First-principles data

| Formula | Symmetry | Case | Method | Remark | Result | observed |
|---|---|---|---|---|---|---|
| Ta$_2$Ge(100) surface | Pnma | 6.8 Å film | r2SCAN+SOC | - | average DOS within approximately ±0.2 eV of the Fermi level 0.593 states/eV per atom | - |
| Y$_2$SSe$_2$(010) surface | Immm | 8.4 Å film | LDA | - | ionization energy 5.60 eV | - |
| LaPt3B | P4mm | - | HSEsol | - | K$_0$ 192 GPa | - |
| ordered Hg$_{0.25}$Zn$_{0.25}$Cd$_{0.5}$S | Amm2 | - | HSE | doubtful: it includes the strain energy of another functional's geometry | mixing enthalpy with respect to Amm2 HgZn$_3$S$_4$ and Amm2 HgCd$_3$S$_4$ 12.11 meV/atom | - |
| Ta$_4$Nb$_2$Si$_2$C$_7$P | Pm | close pair | r2SCAN+SOC | doubtful: it includes the strain energy of another functional's geometry | pair interaction energy (negative = attractive) -3.438 eV | - |
| SrAg$_2$GaS$_4$(100) surface | I-42m | 16.8 Å film | HSE | doubtful: the cells may differ in a second way, such as a distortion that only some of them made, so their differences needn't come from the stated change | average DOS within approximately ±0.2 eV of the Fermi level 0.312 states/eV per atom | - |
| Ti3Ta2NbRu6 | P4mm | neutral Ta vacancy (next to 8 Ru, 4 Ta and 2 Ti), 24-atom cell, from the pure elements | AM05 | doubtful: it includes the strain energy of another functional's geometry | E$_f$ 1.79 eV | - |
| ordered IrIn$_{0.2}$Ga$_{0.8}$ | P4/mmm | - | SevenNet-0 (machine-learned potential) | - | atomic volume 15.0 A^3/atom | - |
| La3AuGa3Ge2 | P-62m | - | r2SCAN+D3(BJ)-ATM+SOC | - | average DOS within approximately ±0.2 eV of the Fermi level 0.481 states/eV per atom | - |
| TaMn2Si | Fm-3m | (110) surface, 6.2 Å film | GGA-PBEsol | - | magnetization M 0.59 μB/atom | - |
| Au$_2$CuZn$_4$(0001) surface | R-3m | 20.4 Å film | BLYP | - | computed electronic band gap 0.00 eV | - |
| Ba$_2$PtNi(11-20) surface | R3m | 6.5 Å film | r²SCAN | - | magnetization M 0.26 μB/atom | - |
| Pd$_3$In | Pm-3m | In-site Be, 1 in 8 | optPBE-vdW | - | average DOS within approximately ±0.4 eV of the Fermi level 0.805 states/eV per atom | - |
| Zr2CoSi | Pmc21 | (010) surface, 5.3 Å film | r2SCAN+rVV10 | - | average DOS within approximately ±0.2 eV of the Fermi level 0.870 states/eV per atom | - |
| Rh4CuAl5 | P4/mmm | (101) surface, 11.6 Å film | HISS | - | average DOS within approximately ±0.2 eV of the Fermi level 0.238 states/eV per atom | - |
| V$_5$Cr(100) surface | Cmmm | 8.3 Å film | LDA | - | computed electronic band gap 0.00 eV | - |
| Rb$_3$OI(11-20) surface | P6$_3$/mmc | 7.7 Å film | r2SCAN+D4 | - | ionization energy 2.07 eV | - |
| SnSTe | I4$_1$md | Te-site As, 1 in 8 | PBEsol+D3(BJ) | - | average DOS within approximately ±0.4 eV of the Fermi level 0.337 states/eV per atom | - |
| KAuC$_2$ | P4/mmm | Au-site Hg, 1 in 8 | HSE | doubtful | energy of substitution 1.69 eV | - |
| TaRh$_3$ | P6$_3$/mmc | - | MACE-MPA-0 (machine-learned potential) | - | atomic volume 14.8 A^3/atom | TaRh3 (Pm-3m): volume = 14.38 Å³/atom (diffraction) |
| CaLaPdCu | F-43m | Sr substituting for La, 1 in 8 | HISS | - | average DOS within approximately ±0.4 eV of the Fermi level 0.531 states/eV per atom | - |
| Mn$_4$AlZn$_3$ | Im-3m | - | RPA@PBEsol | doubtful: it includes the strain energy of another functional's geometry | mixing enthalpy with respect to Pm-3m MnAl and Pm-3m MnZn 27.27 meV/atom | - |
| CrGa$_2$AlO$_6$ | R3 | Cr-site Sn, 1 in 4 | GGA-PBEsol | - | energy of substitution 2.99 eV | - |
| Hf3Zr2S9Te | Cm | sheet, 1 layer | r2SCAN+rVV10 | - | ionization energy 5.50 eV | - |